{"formula": "hexagonal MgCN₂", "sg": "P6₃/mmc, hexagonal", "xc": "vdW-DF-cx", "calculated lowest direct bandgap [eV]": 4.092}
{"formula": "orthorhombic tridymite (SiO2)", "sg": "C2221", "case": "-0.5% biaxial strain in the (001) plane", "xc": "DD-RSH-CAM", "calculated lowest direct bandgap [eV]": 11.03, "measured": "unstrained SiO2 (P42/mnm): optical gap 8.75 eV (single crystal, 290 K, optical absorption threshold)"}
{"formula": "SrHN", "sg": "Pnma", "xc": "GW (G₀W₀@PBE)", "calculated lowest direct bandgap [eV]": 3.250}
{"formula": "RbBe4As3", "sg": "P4/mmm", "case": "on the lattice of KBe4As3", "xc": "GW (G₀W₀@HSE06)", "calculated lowest direct bandgap [eV]": 1.638}
{"formula": "InGaBi2S2", "sg": "Cm", "case": "+1.12% shear strain between [001] and [010]", "xc": "r2SCAN+D3(BJ)", "calculated lowest direct bandgap [eV]": 0.657}
{"formula": "tetragonal ordered Sc₀.₇₅Al₀.₂₅N", "sg": "I4/mmm, tetragonal", "case": "(001) plane strained biaxially by +0.5%", "xc": "HSEsol", "calculated lowest direct bandgap [eV]": 1.310}
{"formula": "tetragonal OI₂", "sg": "I4₁/amd, tetragonal", "xc": "HSE06+D3(BJ)", "remark": "doubtful", "calculated lowest direct bandgap [eV]": 0.503}
{"formula": "monoclinic N", "sg": "C2/c, monoclinic", "case": "under uniaxial strain of +2% in the [001] direction", "xc": "HSE06+D3(BJ)", "calculated lowest direct bandgap [eV]": 9.709, "measured": "N2 (Pa-3): optical gap 8.5 eV (film, 6 K, VUV absorption)"}
{"formula": "rhombohedral Mg₆HgS₆Se", "sg": "R3m, rhombohedral", "xc": "r2SCAN", "calculated lowest direct bandgap [eV]": 1.673}
{"formula": "As2GeO5", "sg": "Cmc21", "xc": "SG4", "calculated lowest direct bandgap [eV]": 2.222}
{"formula": "stannite-type Cu₂ZnSnSe₄", "case": "under uniaxial strain of -0.8% in the [110] direction", "xc": "HISS", "calculated lowest direct bandgap [eV]": 1.212, "elastic strain energy [meV per atom]": 0.424, "uniaxial stress σ (positive in tension) [GPa]": -0.717, "measured": "unstrained Cu2ZnSnSe4 (I-4): band gap 1.0 eV"}
{"formula": "cubic As₄SiS₈", "sg": "F4̄3m, cubic", "case": "pressure: 2 GPa", "xc": "PBEsol", "calculated lowest direct bandgap [eV]": 1.714}
{"formula": "tetragonal ordered PbSe₀.₂₅Te₀.₇₅", "sg": "P4/mmm, tetragonal", "case": "(110) plane strained biaxially by -1.5%", "xc": "HSE06", "calculated lowest direct bandgap [eV]": 0.667, "elastic strain energy [meV per atom]": 6.083, "average in-plane normal stress (+ tensile, − compressive) [GPa]": -2.030}
{"formula": "HfHgSe2", "sg": "P3m1", "case": "on the lattice of HfHgS2", "xc": "rSCAN", "calculated lowest direct bandgap [eV]": 0.391}
{"formula": "H2HgNCl", "sg": "Pmma", "case": "-1% uniaxial strain along [010]", "xc": "r2SCAN+D3(BJ)", "calculated lowest direct bandgap [eV]": 3.088}
{"formula": "InGa4PAs4", "sg": "R3m", "xc": "DD-RSH-CAM", "calculated lowest direct bandgap [eV]": 0.896}
{"formula": "rhombohedral YCa₂SbO₆", "sg": "R3, rhombohedral", "xc": "r2SCAN+D3(BJ)", "calculated lowest direct bandgap [eV]": 4.953}
{"formula": "cubic ScPtP", "sg": "F4̄3m, cubic", "xc": "sX-LDA", "calculated lowest direct bandgap [eV]": 0.451, "harmonic mean of the directional hole effective masses [m0]": 0.118}
{"formula": "zinc-blende CdTe", "xc": "HSE06", "calculated lowest direct bandgap [eV]": 1.503, "measured": "band gap 1.5 eV (zinc blende)"}
{"formula": "rhombohedral SrMgS₂O₈", "sg": "R3̄, rhombohedral", "case": "(0001) plane strained biaxially by +1.5%", "xc": "HSE06", "calculated lowest direct bandgap [eV]": 8.043, "elastic strain energy [meV per atom]": 2.028, "average in-plane normal stress (+ tensile, − compressive) [GPa]": 1.768}
{"formula": "rhombohedral Sc₅Al₂N₇", "sg": "R3̄m, rhombohedral", "case": "(0001) plane strained biaxially by +1.5%", "xc": "HISS", "calculated lowest direct bandgap [eV]": 3.214}
{"formula": "rhombohedral MgPb₃Se₃Te", "sg": "R3m, rhombohedral", "case": "using the CdPb₃Se₃Te cell parameters", "xc": "HSE06", "calculated lowest direct bandgap [eV]": 2.189}
{"formula": "monoclinic CsK₂TlCl₄", "sg": "P2/m, monoclinic", "case": "+2.4% biaxial strain parallel to (001), zero out-of-plane strain", "xc": "HSE06", "calculated lowest direct bandgap [eV]": 5.184, "elastic strain energy [meV per atom]": 4.230, "average in-plane normal stress (+ tensile, − compressive) [GPa]": 0.756}
{"formula": "orthorhombic GeSi₂", "sg": "Imma, orthorhombic", "xc": "N12-SX", "calculated lowest direct bandgap [eV]": 1.706}
{"formula": "monoclinic Hf₂ZrPtS₈", "sg": "C2/m, monoclinic", "xc": "HSE06", "calculated lowest direct bandgap [eV]": 1.600, "harmonic mean of the directional hole effective masses [m0]": 0.634}
{"formula": "rhombohedral CdHgZn₃S₅", "sg": "R3m, rhombohedral", "xc": "TPSSh", "calculated lowest direct bandgap [eV]": 1.654}
{"formula": "trigonal Be₄Zn₄S₇Se", "sg": "P3m1, trigonal", "xc": "MN15", "calculated lowest direct bandgap [eV]": 5.667}
{"formula": "WSTe", "sg": "R3m", "case": "-1% biaxial strain in the (0001) plane", "xc": "HISS", "calculated lowest direct bandgap [eV]": 2.257}
{"formula": "hexagonal ordered Ge₀.₅Si₀.₅C", "sg": "P6̄m2, hexagonal", "xc": "LDA (VWN)", "calculated lowest direct bandgap [eV]": 1.644}
{"formula": "LaTlO3", "sg": "P63/mmc", "case": "on the lattice of LaInO3", "xc": "r2SCANh", "calculated lowest direct bandgap [eV]": 2.880}
{"formula": "CdBe5S4Te2", "sg": "P3m1", "xc": "r2SCANh", "calculated lowest direct bandgap [eV]": 2.147}
{"formula": "orthorhombic LaGaO₃", "sg": "Pnma, orthorhombic", "case": "+1.5% biaxial strain parallel to (001), zero out-of-plane strain", "xc": "MS-PBEl", "calculated lowest direct bandgap [eV]": 3.827, "measured": "unstrained LaGaO3 (Pnma): band gap 4.4 eV"}